Si7C (space group #215) was studied in DFT-PBE, where its volume equals 18 Å³ per atom.
m-zirconia (uniaxial strain ε = -2% along [001]) was studied in SevenNet-0 (machine-learned potential), where its E_strain equals 2.441 meV/atom and its stress along the uniaxial loading direction (positive for tension) equals -3.138 GPa.
Within DFT-PBEsol, Hf3ZrO8 (space group #111) ((001)-plane biaxial strain: -3.6%, cell clamped out of plane) is found to have a mean nearest-neighbour (NN) spacing of 2.028 Å, a shortest center-to-vertex distance in the Zr coordination polyhedron of 2.048 Å and a distance from Zr to its farthest first-shell neighbor of 2.048 Å.
HgCoOSe (space group P3m1) was studied in DFT-PBEsol (remark: not the ground state), where its mean nearest-neighbour (NN) spacing equals 2.188 Å, its a equals 2.961 Å, its c-axis lattice parameter equals 8.921 Å and its ⟨d⟩ from the Co site to its 3 NNs equals 1.830 Å.
SnGeO4 (space group #88) was studied in DFT-PBE, where its elastic tensor component C33 equals 158.8 GPa and its elastic tensor component C44 equals 22.51 GPa.
Within DFT-PBEsol, Ge8Se3Te5 (space group #8) is found to have a volume of 24 Å³ per atom.
Within DFT-PBEsol, wurtzite GaN (space group P63mc) is found to have an elastic tensor component C33 of 381.8 GPa, an elastic tensor component C44 of 91.07 GPa, a Poisson's ratio (Voigt–Reuss–Hill average) of 0.266, an empirical Vickers hardness estimate of 16.14 GPa, a longitudinal acoustic velocity (polycrystalline average) of 7.405 km/s and a polycrystalline shear wave velocity of 4.182 km/s. Measurements on it find a C33 of 398 GPa (wurtzite, single crystal, bulk), a C44 of 105 GPa (single crystal, 300 K), a Poisson's ratio of 0.18 (single crystal, 298 K), a microindentation hardness of 10.2 GPa (wurtzite), a longitudinal speed of sound of 8 km/s (wurtzite) and a transverse speed of sound of 4.444 km/s (single crystal, average of measured single-crystal elastic constants).
Within DFT-PBEsol, CGeSi4 (space group Imm2) (+3% uniaxial strain along [100]) is found to have a calculated energy gap of 0.0 eV.
LiSi2C4 (space group #38) was studied in DFT-PBEsol (remark: doubtful: it includes the strain energy of another functional's geometry), where its formation energy per atom equals 0.4 eV atom⁻¹.
cubic BaTiO3 (space group Pm-3m) (+1.5% biaxial strain in the (110) plane) was studied in DFT-PBEsol, where its E_strain equals 6.229 meV/atom and its ⟨σ∥⟩ (tension positive) equals 5.368 GPa.
Within MACE-MPA-0 (machine-learned potential), TiSiC2 (space group R3m) (remark: without LO-TO splitting) is found to have a highest-frequency Γ mode without LO–TO splitting of 615 1/cm.
Within GW (G0W0 from PBE), Cd2Ga2O5 (space group P-3m1) is found to have a calculated smallest direct gap of 1.618 eV.
Within PBE0, Ti2SnO6 (space group C2) (+2% biaxial strain in the (001) plane) is found to have a calculated energy gap of 6.1 eV.
Within DFT-PBE, HgZnGaAs2 (space group #10) is found to have an electronic DOS in a window of about ±0.2 eV centered on the Fermi energy of 0.360 states/eV per atom.
thiospinel NiFe2S4 was studied in DFT-PBEsol, where its ρ_calc equals 5.038 g/cc, its mean nearest-neighbour (NN) spacing equals 2.154 Å, its a equals 9.234 Å and its ⟨d⟩ from the Fe site to its 6 NNs equals 2.241 Å.
ZrNbCN (space group #123) was studied in CHGNet 0.3.0 (machine-learned potential), where its volume equals 12 Å³ per atom.
Within DFT (LDA), Hf2W (space group #65) is found to have an electronic DOS in a window of about ±0.2 eV centered on the Fermi energy of 1.256 states/eV per atom.
Within GW (G0W0 from PBE), perovskite cesium cadmium fluoride is found to have a calculated smallest direct gap of 7.487 eV.
Within PET-MAD-S 1.6 (machine-learned potential), cubic potassium tin iodide (under an applied pressure of 6 GPa) (remark: without LO-TO splitting) is found to have a highest-frequency Γ mode without LO–TO splitting of 160 1/cm.
SrCaZr2O6 (space group #123) was studied in MACE-MPA-0 (machine-learned potential) (remark: without LO-TO splitting), where its highest-frequency Γ mode without LO–TO splitting equals 798 1/cm.
Within DFT-PBEsol, Rb2PtH6 (space group Fm-3m) (on the lattice of Cs2PtH6) (remark: without LO-TO splitting) is found to have a highest-frequency Γ mode without LO–TO splitting of 2086 1/cm.
Within DFT (r2SCAN), dinickel silicide (space group #225) (with the lattice vectors of Pd2Si) is found to have an incompressibility of 50 GPa. As measured, unstrained Ni2Si (orthorhombic Pbnm, Pnma) has a bulk modulus of 147 GPa (x-ray diffraction).
Within WC, MgGeFe4O8 (space group #216) (ferromagnetic) is found to have a calculated energy gap of 0.0 eV.
Within MACE-MPA-0 (machine-learned potential), AgInPb2 (space group P-6m2) is found to have an elastic tensor component C44 of 12.01 GPa and a Poisson's ratio (Voigt–Reuss–Hill average) of 0.422.
Within WC, brownmillerite barium indate (uniaxial strain ε = -2% along [100]) is found to have an electron effective mass of 0.25 mₑ.
wurtzite SiGe (space group P63mc) (+1.2% biaxial strain in the (11-20) plane) was studied in PET-OMAD-S (machine-learned potential), where its minimum optical phonon frequency ω_min at the Γ point (imaginary modes negative) equals 71.59 1/cm.
bismuth tantalate (space group #65) was studied in DFT (r2SCAN), where its calculated smallest direct gap equals 2.096 eV. In experiments on BiTaO4 (P-1), the band gap is 3.06 eV (powder, UV-vis diffuse reflectance).
Within DFT-PBEsol, Al8P5As3 (space group #6) (remark: doubtful: it includes the strain energy of another functional's geometry) is found to have a formation energy per atom of -0.5 eV atom⁻¹.
Zn7S4Se3 (space group #160) (29% unlike-species pairs, R3m ordering) was studied in DFT (LDA), where its formation energy per atom equals -0.8 eV atom⁻¹.
Within DFT-PBEsol, 21R-silicon carbide (uniaxial strain ε = +4.5% along [1-100]) is found to have a direction-averaged hole mass mh (harmonic mean) of 0.552 mₑ, an E_strain of 28.82 meV/atom and a stress along the uniaxial loading direction (positive for tension) of 19.61 GPa. As measured, unstrained SiC (6H, P63mc) has a hole mass of 1 m_e (single overall value).
Within MACE-MPA-0 (machine-learned potential), MgPb2Se2Te (space group #44) (biaxial ε∥ = -1.5%, (010) plane) is found to have an E_strain of 4.945 meV/atom and a ⟨σ∥⟩ (tension positive) of -1.895 GPa.
CoCu3 (space group #166) was studied in PET-OMat-S (machine-learned potential), where its incompressibility equals 153 GPa.